{"formula": "vanadium tetraphosphide", "sg": "No. 15", "case": "biaxially strained by +0.5% in the (100) plane", "xc": "PET-MAD-S 1.6 (machine-learned potential)", "volume [Å³/atom]": 15.8}
{"formula": "InCuS2", "sg": "No. 166", "xc": "HSE06", "volume [Å³/atom]": 22.8, "experiment": "InCuS2 (I-42d): volume 21.04 Å³/atom (diffraction)"}